## WMoS3Te (P3m1), under biaxial strain of +1% in the (0001) plane
PBE+D3(BJ) results
CBM effective mass: 0.41 mₑ

## Al3GaN4 (C2/m), P = 6 GPa
DFT-PBE results
atomic volume: 8.6 A^3/atom

## In2GaSb3 (P3m1)
DFT-r2SCAN results
C33: 91.68 GPa
C44: 22.36 GPa
Poisson's ratio νH in the Hill approximation: 0.269
Vickers hardness predicted by an empirical model: 3.782 GPa
aggregate compressional wave velocity VP: 3.779 km/s
vt (polycrystal): 2.124 km/s

## CaAgAs (P-62m), under biaxial strain of +1.6% in the (0001) plane
PBE+D3(BJ) results
min. optical phonon freq. at Γ (imag. as negative): 74.49 1/cm

## Na2CuMnF7 (Imma)
PBE+U results
E_form: -2.62 eV per atom

## TiHfGe2Si2 (C2), lattice fixed to that of TiTaGe2Si2
DFT-PBEsol results
DOS near EF (about ±0.2 eV): 0.337 states/eV per atom

## TaNb2V3N6 (Pm), under uniaxial strain of -2% in the [010] direction
DFT-PBEsol results
distance from niobium to the furthest atom in its first coordination sphere: 2.233 Å
average strain perpendicular to the loading direction: 0.443 %

## Sb2AlNP2 (P3m1)
DFT-PBEsol results
remark: without LO-TO splitting
highest-frequency Γ mode without LO–TO splitting: 486 1/cm

## B1 LaSe
DFT-PBE results
atomic volume: 28.7 A^3/atom
measured: volume = 27.65 Å³/atom (diffraction)

## Li4SiGeO6 (Cm)
PET-OMat-S (machine-learned potential) results
atomic volume: 10.5 A^3/atom

## CeRuPO (P4/nmm)
r²SCAN+rVV10 results
max. atomic spin moment ms: 0.654 Bohr magnetons

## HfSnO4 (Pmmn)
DFT-r2SCAN results
calculated bandgap energy: 2.63 eV

## MoSiC2 (P3m1), under biaxial strain of +1.6% in the (0001) plane
PET-OMat-S (machine-learned potential) results
min. optical phonon freq. at Γ (imag. as negative): 130.9 1/cm

## Li2BiVS6 (R-3)
PET-OMat-S (machine-learned potential) results
E_form: -0.45 eV per atom

## LiScS2 (R-3m), under biaxial strain of -3% in the (0001) plane
DFT-PBE results
min. optical phonon freq. at Γ (imag. as negative): 194.8 1/cm

## In3O4I (P4/mmm)
MACE-MPA-0 (machine-learned potential) results
atomic volume: 16.8 A^3/atom